Simulation summary

## orthorhombic Pd$_{2}$B (Pnnm), +2% [001] uniaxial strain, lateral dimensions fixed
LDA results
D(E) averaged from about 0.2 eV below to about 0.2 eV above E$_{F}$: 0.287 states/eV per atom

## orthorhombic Mg$_{3}$MnFe$_{2}$Pt$_{6}$ (Cmmm)
r²SCAN results
remark: not the ground state
D(E) averaged from about 0.4 eV below to about 0.4 eV above E$_{F}$: 0.391 states/eV per atom
spin polarisation near the Fermi level: -45.28 %
highest Γ-point phonon frequency of the simulation cell: 317.3 cm-1
highest spin magnetic moment among all atomic sites: 4.098 Bohr magnetons
formation energy referenced to the P4/mmm phases of MgFePt$_{2}$ and MgMnPt$_{2}$: 1.156 meV atom⁻¹

## Cs2MoF5 (P4/mmm), +1.5% biaxial strain in the (001) plane
r²SCAN results
remark: not the ground state; without LO-TO splitting
maximum zone-center phonon frequency (no LO-TO splitting): 500 cm-1

## rhombohedral Mg$_{4}$Te$_{7}$O (R3)
PET-OMAD-S (machine-learned potential) results
highest Γ-point phonon frequency of the simulation cell: 406.2 cm-1

## rhombohedral MgB (R-3m)
LDA results
D(E) averaged from about 0.2 eV below to about 0.2 eV above E$_{F}$: 0.226 states/eV per atom
Fermi velocity averaged over the Fermi surface: 7.023 10⁵ m/s
unscreened plasma energy averaged over polarisation directions: 5.765 eV
intraband plasma frequency ω$_{p}$ (E ∥ ab): 6.206 eV
bare c-axis plasma frequency ω$_{p}$,c: 4.761 eV
orientationally averaged ρλ figure of merit: 12.85 10⁻¹⁶ Ω m²

## rhombohedral Mg$_{2}$IrCu$_{3}$ (R-3m)
r²SCAN results
lattice parameter along the a axis: 4.821 Å
unit-cell parameter c: 12.93 Å
density: 8.259 g/cm^3
average nearest-neighbor distance: 2.575 Å

## zinc-blende CdSe (F-43m), -1.2% (110) biaxial strain
Stillinger-Weber (force field) results
volume per atom: 27.2 Å3/atom
experiment: unstrained CdSe (P63mc): volume 28.05 Å³/atom (diffraction)

## monoclinic SrS$_{3}$ (Pc)
GGA-PBEsol results
remark: doubtful
direction-averaged optical dielectric constant: 6.123
directionally averaged long-wavelength refractive index: 2.474

## orthorhombic K$_{3}$HF$_{2}$ (Immm)
HSE06+BSE results
E$_{B}$ of the lowest-lying direct exciton: 1.937 eV
first bright exciton energy E$_{X}$: 4.048 eV
refractive index at λ = 589 nm from the Bethe–Salpeter equation: 1.638

## orthorhombic Cd$_{2}$ZrO$_{4}$ (Pbam), with the lattice vectors of Ca$_{2}$ZrO$_{4}$
r²SCAN results
average nearest-neighbor distance: 2.171 Å
mean bond length between the Cd site and its 6 nearest neighbours: 2.377 Å

## monoclinic La$_{4}$Al$_{3}$PtGe$_{4}$ (C2)
r²SCAN results
E$_{f}$: -0.90 eV/atom

## LaAu2Ga2 (I4/mmm)
HSE results
calculated energy band gap: 0.00 eV

## monoclinic Ta$_{2}$O$_{5}$ (C2/m), +2% (100) biaxial strain
r²SCAN results
lattice parameter along the a axis: 8.413 Å
cell length b: 6.900 Å
unit-cell parameter c: 5.715 Å
density: 5.817 g/cm^3
average nearest-neighbor distance: 1.875 Å
minimum distance from Ta to its nearest neighbors: 1.845 Å
experiment: unstrained Ta2O5 (orthorhombic): density 8.27 g/cm³

## rhombohedral MnTiF$_{6}$ (R-3)
GGA-PBEsol results
volume per atom: 14.5 Å3/atom

## rhombohedral RhScAl$_{2}$S$_{6}$ (R-3)
PET-OMat-S (machine-learned potential) results
Debye characteristic temperature from elastic data: 456.0 K

## tetragonal Li$_{2}$MgZnSb$_{2}$ (P-4m2)
GGA-PBEsol results
remark: doubtful
electron band mass: 0.10 m_0

## Sc6Sn2O (Fm-3m)
GGA-PBEsol results
ν$_{H}$: 0.322
longitudinal sound velocity v$_{l}$ (polycrystalline): 5.204 km/s
transverse acoustic velocity v$_{T}$ in polycrystalline form: 2.669 km/s
Debye characteristic temperature from elastic data: 331.7 K

## AgCuSi (P-6m2)
GGA-PBEsol results
lowest optical phonon frequency at Γ (imaginary shown as negative): 73.22 cm-1

## tetragonal GaAl$_{2}$P$_{3}$ (I-4m2), +2% (001) biaxial strain, out-of-plane dimension fixed
PBEsol+D3(BJ) results
ΔE vs. the undeformed cell: 9.805 meV atom⁻¹
average in-plane normal stress (+ tensile, − compressive): 3.774 GPa

## BaSbO3 (R-3)
GGA-PBEsol results
electron band mass: 0.29 m_0

## rhombohedral InSbGeTe$_{4}$ (R3m), -1% (0001) biaxial strain
TASK results
calculated minimum vertical band gap: 0.880 eV

## cubic VPt$_{3}$ (Pm-3m), uniaxial [001] strain of +1.5%
GAM results
remark: doubtful
magnetization M: 0.31 μB/atom
experiment: unstrained VPt3 (Cu3Au type, Pm-3m): saturation moment per atom 0.0253 μB (atomically ordered)

## Ga2TeSe (R-3m), +1.5% shear strain between [11-20] and [1-100]
r²SCAN results
D(E) averaged from about 0.2 eV below to about 0.2 eV above E$_{F}$: 0.406 states/eV per atom
Fermi velocity averaged over the Fermi surface: 9.351 10⁵ m/s
ΔE vs. the undeformed cell: 0.518 meV atom⁻¹
shearing stress: 0.425 GPa

## rhombohedral Pd$_{5}$In (R32)
r²SCAN+SOC results
volume per atom: 15.6 Å3/atom

## α-As$_{2}$Se$_{3}$, uniaxial [001] strain of -1%
r²SCAN+D3(BJ) results
volume per atom: 26.1 Å3/atom
experiment: unstrained As2Se3 (P21/c): volume 25.93 Å³/atom (diffraction)

## orthorhombic MgZn$_{2}$SeTe$_{2}$ (Imm2)
AM05 results
volume per atom: 27.8 Å3/atom

## trigonal ZrPtS$_{3}$Te (P3m1), +0.5% (0001) biaxial strain
LDA results
D(E) averaged from about 0.2 eV below to about 0.2 eV above E$_{F}$: 0.239 states/eV per atom
ΔE vs. the undeformed cell: 0.403 meV atom⁻¹
average in-plane normal stress (+ tensile, − compressive): 0.737 GPa

## tetragonal Sr$_{2}$Sc (I4/mmm)
HSE results
calculated energy band gap: 0.00 eV

## TaS2 (R-3m), -0.8% uniaxial strain along [1-100]
LDA results
D(E) averaged from about 0.2 eV below to about 0.2 eV above E$_{F}$: 0.467 states/eV per atom
Fermi velocity averaged over the Fermi surface: 5.529 10⁵ m/s
ΔE vs. the undeformed cell: 0.682 meV atom⁻¹
uniaxial tensile stress (negative in compression): -1.403 GPa

## tetragonal CuHf$_{2}$Sb$_{3}$ (P-4m2)
PET-OMAD-S (machine-learned potential) results
arithmetic mean of the Voigt and Reuss shear moduli: 42.28 GPa
modulus of elasticity (Hill average): 110.7 GPa
stiffness matrix element C11: 127.9 GPa
stiffness matrix element C12: 76.53 GPa
stiffness matrix element C13: 75.94 GPa
stiffness matrix element C33: 164.0 GPa

## Mo2IrSi3 (P4/mmm)
LAK results
remark: doubtful: it includes the strain energy of another functional's geometry
E$_{f}$: -0.12 eV/atom

## tetragonal BaSrO$_{2}$ (P4/mmm)
optB88-vdW results
volume per atom: 19.7 Å3/atom